NaZnBi (P4/nmm): calculated and measured properties

Lattice constant c. Calculations give 7.517 Å with r2SCAN. In the lab it is 7.597 Å (single crystal, single-crystal X-ray diffraction).

Lattice constant a. Calculations give 4.527 Å with r2SCAN. Experiment gives 4.511 Å (single crystal, single-crystal X-ray diffraction).